Simulation summary

## chalcopyrite copper aluminum sulfide, +2.25% [100]/[001] shear strain
PBEsol+D3(BJ) results
electron effective mass: 0.42 electron masses
measured: unstrained CuAlS2 (I-42d): electron mass 0.12 m_e (single crystal, exciton reflectivity analysis)

## MgMn6Se5Te2 (space group R3m, #160), same cell size and shape as MgZn6Se5Te2
r2SCAN results
magnetic moment: 2.1 μB per atom

## V4N (space group Pm-3m, #221), (110)-plane biaxial strain: +0.5%
HSE06 results
density of states within about 0.2 eV of the Fermi level: 0.586 states/eV per atom
energy relative to the unstrained cell: -5.751 meV/atom
mean in-plane stress, positive in tension: -9.081 GPa

## Nb3Ni4 (space group I4/mmm, #139)
SOGGA results
density of states within about 0.2 eV of the Fermi level: 0.690 states/eV per atom

## HgGa2O2Se2 (space group P1, #1)
SevenNet-l3i5 (machine-learned potential) results
bulk modulus: 44 GPa

## AuIn2SnBi (space group P3m1, #156), (0001)-plane biaxial strain: +3%
HSE12s results
density of states within about 0.2 eV of the Fermi level: 0.378 states/eV per atom

## C22H25Br2NO2S2Si (space group P-1, #2)
PBEsol results
calculated smallest direct gap: 1.610 eV

## SrPdTe (space group I41md, #109)
r2SCAN results
volume: 27 Å³ per atom

## TiRuAs2O8 (space group Amm2, #38)
r2SCAN results
density: 4.667 g/cm³
mean distance to the nearest neighbour: 1.843 Å
lattice constant a: 5.339 Å
lattice constant b: 3.744 Å
lattice constant c: 15.20 Å
mean distance from the As site to its 6 nearest neighbours: 2.207 Å

## Ce2HfO6 (space group P-3m1, #164), under uniaxial strain of -3% in the [0001] direction, other dimensions fixed
LDA results
remark: doubtful
electron effective mass: 3.56 electron masses

## Cd8Cu (space group C2/m, #12)
PET-OMat-S (machine-learned potential) results
formation energy: 0.0 eV per atom

## Sr2IrRhZn4 (space group Amm2, #38), +2.25% [001]/[100] shear strain
r2SCAN results
mean distance to the nearest neighbour: 2.678 Å
shortest distance from Ir to its first shell of neighbours: 2.542 Å
longest distance from Ir to its first shell of neighbours: 2.559 Å

## LaNi4Ag (space group F-43m, #216)
PET-OMat-S (machine-learned potential) results
volume: 15 Å³ per atom

## NbRu2Cu3Al2 (space group P3m1)
r2SCAN results
density of states within about 0.2 eV of the Fermi level: 0.383 states/eV per atom

## CuTlO2 (space group P-4m2)
r2SCAN results
density: 8.698 g/cm³
mean distance to the nearest neighbour: 2.074 Å
lattice constant a: 3.699 Å
lattice constant c: 4.185 Å
mean distance from the O site to its 4 nearest neighbours: 2.137 Å

## SbPbF7 (space group P-1, #2)
HSE06+BSE results
binding energy of the lowest direct exciton: 1.123 eV
refractive index at 589 nm with excitons: 1.739

## MgVO3 (space group Cmcm), -1% biaxial strain in the (010) plane
PBEsol results
largest spin moment on one atom: 0.991 μB
median energy of the optical transitions: 6.512 eV
energy relative to the unstrained cell: 1.894 meV/atom
mean in-plane stress, positive in tension: -1.993 GPa

## C6H6BrN (space group P21/m, #11)
rVV10 results
remark: without LO-TO splitting
highest zone-center phonon: 3127 cm⁻¹

## Ga4Al3N2As5 (space group Imm2, #44)
r2SCAN results
remark: doubtful: the gap is so narrow that the bands may be inverted
hole mass (harmonic mean over directions): 0.130 m_e

## Sn3SiC (space group Ima2), at 4 GPa
PET-OMat-S (machine-learned potential) results
volume: 20 Å³ per atom

## NaNbO3 (space group P4mm)
HSE06 results
calculated smallest direct gap: 4.080 eV
measured: NaNbO3 (Pbcm): smallest direct gap 4.45 eV (295 K, spectroscopic ellipsometry)

## LuCoGe3 (space group I4mm, #107)
LDA (VWN) results
calculated band gap: 0.0 eV

## SrPd2Pb2 (space group P4/nmm), on the lattice of SrPd2Sn2
HISS results
density of states within about 0.2 eV of the Fermi level: 0.413 states/eV per atom

## bromoform (CHBr3) (space group P63, #173), under 1.5 GPa pressure
DD-RSH-CAM results
calculated band gap: 6.5 eV

## spinel magnesium orthogermanate
TPSS results
calculated smallest direct gap: 3.347 eV
measured: Mg2GeO4 (spinel, Fd-3m): optical gap 5.1 eV (film, spectroscopic ellipsometry)

## Fe3Pd3Ni2 (space group Pmmm, #47)
BEEF-vdW results
density of states within about 0.2 eV of the Fermi level: 0.714 states/eV per atom
spin polarisation near the Fermi level: -63.99 %
largest spin moment on one atom: 3.088 μB

## InGaS3 (space group P61, #169), (0001)-plane biaxial strain: -2%
WC results
calculated band gap: 2.0 eV
measured: unstrained InGaS3 (P61): band gap 2.73 eV (imaging spectroscopic ellipsometry)

## AgSnSb (space group P3m1, #156), +1% biaxial strain in (0001), no Poisson relaxation
PBEsol results
density of states within about 0.2 eV of the Fermi level: 0.465 states/eV per atom
mean Fermi velocity: 9.490 10⁵ m/s
energy relative to the unstrained cell: 1.914 meV/atom
mean in-plane stress, positive in tension: 1.252 GPa

## HfWTi3C5 (space group R3m, #160)
vdW-DF2 results
density of states within about 0.2 eV of the Fermi level: 0.264 states/eV per atom

## Pd5Ni4 (space group Immm), no spin
PBEsol results
calculated band gap: 0.0 eV

## Ca5PdAg4 (space group P4/mmm, #123), uniaxial strain ∥ [100]: +1%
PBEsol results
density of states within about 0.2 eV of the Fermi level: 0.592 states/eV per atom
energy relative to the unstrained cell: 0.334 meV/atom
uniaxial stress, positive in tension: 0.376 GPa

## Ca2MgNi4Al3 (space group P-4m2, #115), uniaxial strain ∥ [001]: +1.6%
PET-OMAD-S (machine-learned potential) results
volume: 17 Å³ per atom